Computed values

According to r2SCAN+SOC, Na2SnCd2Te4 [C2/m] has a cell volume per atom of 32.6 Å^3/atom.
At the r2SCAN+rVV10 level, Pd2B [I4/mcm] shows a cell volume per atom of 11.6 Å^3/atom. As measured, Pd2B (Pnnm) has a volume of 12.47 Å³/atom (diffraction).
At the rVV10 level, ZrSn2S4Se2 [P3m1] (at 1 GPa) shows a cell volume per atom of 23.8 Å^3/atom.
At the HSE level, LuIrCoIn [Imm2] shows a cell volume per atom of 16.8 Å^3/atom.
According to TM, Sc2Se [P4/nmm] has a cell volume per atom of 21.8 Å^3/atom.
According to MS0, Nb2Al [P63/mmc] has a cell volume per atom of 17.0 Å^3/atom.
According to CHGNet 0.3.0 (machine-learned potential), ZrSiC2 [R3m] has a cell volume per atom of 13.2 Å^3/atom.
According to WC, ordered Rb1.5K0.5S [P-4m2] has a cell volume per atom of 36.9 Å^3/atom.
According to r2SCAN+rVV10, ordered GaSn0.5Ge0.5Se [R3m] has a cell volume per atom of 26.1 Å^3/atom.
According to PET-MAD-S 1.6 (machine-learned potential), Nb4Co3Ir [I4/mmm] (-1.5% uniaxial strain along [110]) has a cell volume per atom of 14.4 Å^3/atom.
According to HSE, MoSn2 [I4/mcm] has a cell volume per atom of 20.5 Å^3/atom.
According to r²SCAN, In3GaAsN2Sb [Cm] has a cell volume per atom of 21.2 Å^3/atom.
According to GGA-PBEsol, ZnSe [Cm] has a cell volume per atom of 22.4 Å^3/atom. In experiments on ZnSe (F-43m), the volume is 22.55 Å³/atom (diffraction).
According to r2SCAN+rVV10, SrCuRuGe2 [I-4m2] has a cell volume per atom of 18.7 Å^3/atom.
According to GGA-PBEsol, GaAlAsSb [Pmm2] has a cell volume per atom of 25.7 Å^3/atom.
According to vdW-DF2, AlGa3O4F4 [P-6m2] has a cell volume per atom of 12.2 Å^3/atom.
According to PET-OMAD-S (machine-learned potential), fcc Ir [Fm-3m] (-0.75% uniaxial strain along [111]) has a cell volume per atom of 14.0 Å^3/atom. Experiment gives unstrained Ir (Fm-3m) a volume of 14.15 Å³/atom (diffraction).
According to GGA-PBEsol, Y6CN2O3 [C2/m] has a cell volume per atom of 14.2 Å^3/atom.
At the GGA-PBEsol level, BaAuSi3 [I4mm] shows a cell volume per atom of 20.0 Å^3/atom.
According to r²SCAN, VFeIrNi [P-1] (remark: doubtful) has a cell volume per atom of 12.4 Å^3/atom.
At the PET-MAD-S 1.6 (machine-learned potential) level, Mg3BN3 [P4/mmm] (at 8 GPa) shows a cell volume per atom of 10.1 Å^3/atom. In the lab, Mg3BN3 (P63/mmc) at ambient pressure shows a volume of 12.46 Å³/atom (diffraction).
According to PET-MAD-S 1.6+D3(BJ) (machine-learned potential), Sn2SSe3 [C2/m] has a cell volume per atom of 25.4 Å^3/atom.
At the PET-OMAD-S (machine-learned potential) level, CsCl-type YAg shows a cell volume per atom of 23.0 Å^3/atom. Measurements on it find a volume of 23.52 Å³/atom (diffraction).
According to SCAN, RuSn [P63/mmc] has a cell volume per atom of 19.4 Å^3/atom.